| Crystal | Symmetry | Case | Functional | Result | measured |
|---|---|---|---|---|---|
| Bi$_{2}$RuTiO$_{6}$ | C2/m, no. 12 | at 16 GPa | SCAN | density of states within about 0.2 eV of the Fermi level 0.289 states/eV per atom | - |
| A15 Nb$_{3}$Ge | - | -1.5% biaxial strain in the (111) plane | PET-MAD-S 1.6 (machine-learned potential) | volume 16.9 Å³ per atom | unstrained Nb3Ge (Pm-3n): volume 17.25 Å³/atom (diffraction) |
| PdCuPSeS | Cmc2$_{1}$, no. 36 | - | r2SCAN meta-GGA | density of states within about 0.2 eV of the Fermi level 0.230 states/eV per atom | - |
| Cr$_{2}$NiCu | P4/mmm, no. 123 | - | DFT (PBEsol) | density 8.435 g/cm³; mean distance to the nearest neighbour 2.418 Å; lattice constant a 3.419 Å; lattice constant c 3.809 Å; mean distance from the Ni site to its 12 nearest neighbours 2.512 Å | - |